crystal; space group; case; experimental value; functional; remark; volume [Å³/atom]
Ge2BiSb3Te8; Cm; -; -; MACE-MPA-0 (machine-learned potential); -; 30.9
Fe5Ni3; C222; (001)-plane biaxial strain: +1%; -; DFT-PBEsol; -; 11.1
ordered Hf0.5Zr0.5O2; P-4m2; +3% uniaxial deformation along [001]; -; PET-OMAD-S (machine-learned potential); -; 11.2
scandium sesquioxide; Pna21; -; Sc2O3 (Ia-3): volume = 11.89 Å³/atom (296 K, diffraction); r2SCAN+rVV10; -; 12.2
ordered Ge0.25Si0.75O2; P2/m; -; -; DFT-PBE; -; 8.5
In2AlP3; P3m1; -; -; PET-OMAD-S (machine-learned potential); -; 23.7
Sn3Si3C4Ge2; Cm; (001)-plane biaxial strain: +3%; -; DFT-PBEsol; -; 16.7
ordered CoGe0.25Si0.75; P21; +1.2% uniaxial deformation along [010]; -; GFN1-xTB (tight binding); -; 12.7
CoWP; Pnma; (001)-plane biaxial strain: +1.5%; -; CHGNet 0.3.0 (machine-learned potential); doubtful: it relaxed to a cell whose proportions differ from the given one's by over 8%; 12.4
ordered InSb0.25P0.75; P-43m; (001)-plane biaxial strain: +4.5%; -; DFT-PBEsol; -; 28.5
TiTaNb2Co8; R3m; -3% biaxial strain in the (0001) plane; -; MACE-MPA-0 (machine-learned potential); -; 12.3
elemental selenium; P3121; (0001)-plane biaxial strain: +3%; unstrained Se (P3221): volume = 27.10 Å³/atom (diffraction); r2SCAN+rVV10; -; 28.2
Li2CdZnF6; R3; +1.6% uniaxial deformation along [11-20]; -; DFT-PBEsol; -; 11.2
LiSn2C4; Amm2; -; -; DFT (LDA); -; 13.8
Mo4SSeTe6; P3m1; -1.6% biaxial strain in the (0001) plane; -; rev-vdW-DF2; -; 23.1
aluminium trichloride; C2/m; -; volume = 22.09 Å³/atom (diffraction); PBEsol+D3; -; 21.3